DFT results

GW (G₀W₀@r²SCAN) predicts that AgAu₂PSe₄ (No. 23) (P = 1.5 GPa) has a calculated band gap of 1.68 eV.
HSE06+D3 predicts that HfAs₂O₆F₂ (No. 164) has a calculated band gap of 5.91 eV.
PET-OMat-S+D3(BJ) (machine-learned potential) predicts that MgCdZn₂Te₄ (No. 156) has a Voigt–Reuss–Hill shear modulus of 15.65 GPa, a Hill Young's modulus EH of 41.81 GPa, a c11 of 63.98 GPa, a c12 of 35.33 GPa, a c13 of 25.46 GPa and a c33 of 82.11 GPa.
DFT-PBEsol gives Nb₄B₂SnTe (No. 187) a volume per atom of 16.2 Å3/atom.
DFT-HSE06 predicts that Ag₂HgGeTe₄ (No. 82) (biaxially strained by -0.75% in the (001) plane) has a calculated lowest direct band-gap energy E_dir of 0.578 eV, an E_strain of 0.500 meV per atom and an average of the two in-plane principal stresses (tension taken as positive) of -0.312 GPa.
PET-OMat-S (machine-learned potential) gives CuAgAl₂Br₈ (No. 5) a Debye temperature from elastic constants of 103.9 K.
MACE-MPA-0 (machine-learned potential) predicts that SrCaNi₂Ag₂Si₄ (No. 21) has a heat of formation of -0.35 eV/atom.
DFT-PBEsol gives BaPdPO₆ (No. 149) a compression modulus of 115 GPa.
DFT-PBEsol gives Sr₂AgSn₃ (No. 8) a lowest Γ-point phonon frequency excluding acoustic modes (imaginary reported as negative) of 50.41 1/cm, an electron-phonon interaction constant lambda of 1.244 and a 300 K electron mean free path of 2.171 nm.
DFT-PBEsol gives VZn2 (P6/mmm) (remark: not the ground state; doubtful) a volume per atom of 13.4 Å3/atom.
MS-PBEl predicts that BaAuIn₂Si (No. 107) has a volume per atom of 25.2 Å3/atom.
HSEsol gives HfPt₄ (No. 87) a calculated band gap of 0.00 eV.
PBEsol+U+D3(BJ)-ATM gives ZnGa₂Te₂Se₂ (No. 5) an effective mass of electrons of 0.19 m₀.
DFT-PBEsol gives RbNaTa₂O₆ (No. 225) a compression modulus of 204 GPa.
DFT-PBEsol predicts that orthorhombic BeSiN2 (Pna21) (+0.8% biaxial strain in the (001) plane) has a low-frequency dielectric constant of 8.9.
DFT-r2SCAN predicts that SnGeO₄ (No. 119) (biaxially strained by +2% in the (001) plane) has a perpendicular strain ε⊥ along the (001) normal of -1.977 %.
DFT-r2SCAN predicts that Mo₂GaC MAX phase (-1% strain applied along the [11̄00] axis) has a lowest Γ-point phonon frequency excluding acoustic modes (imaginary reported as negative) of 79.95 1/cm.
Experimentally, ZnPt (P4/mmm) has a volume of 14.40 Å³/atom (diffraction). MACE-MPA-0 (machine-learned potential) predicts that L10 ZnPt (P4/mmm) has a volume per atom of 14.6 Å3/atom.
Measurements on unstrained Ba2LaNbO6 (C2/m) find a volume of 16.10 Å³/atom (diffraction). r²SCAN+D3(BJ) gives Ba₂LaNbO₆ (No. 12) (+1% strain applied along the [010] axis) a volume per atom of 16.1 Å3/atom.
DFT (LDA) predicts that Ag₂ScSn (No. 123) has a lowest Γ-point phonon frequency excluding acoustic modes (imaginary reported as negative) of 85.21 1/cm.
HSE06+D3 predicts that C₂SbO₃ (No. 12) has a density of 3.916 g/cm3, an average nearest-neighbor distance ⟨dNN⟩ of 1.504 angstrom, an a of 10.41 angstrom, a b lattice parameter of 7.676 angstrom, a unit-cell edge length c of 4.115 angstrom and a β angle of the conventional unit cell of 90.85 °.
DFT-PBEsol predicts that Mg2NbPd3 (P4/mmm) has a lowest Γ-point phonon frequency excluding acoustic modes (imaginary reported as negative) of 83.68 1/cm.
PET-OMAD-S (machine-learned potential) predicts that In₃Ga₂Al₂N₇ (No. 119) has a heat of formation of -0.55 eV/atom.
LDA+SOC gives KIF₂ (No. 194) (ε_biax = +3% in the (101̄0) plane, all other strains zero) an E_strain of 6.898 meV per atom and an average of the two in-plane principal stresses (tension taken as positive) of 1.463 GPa.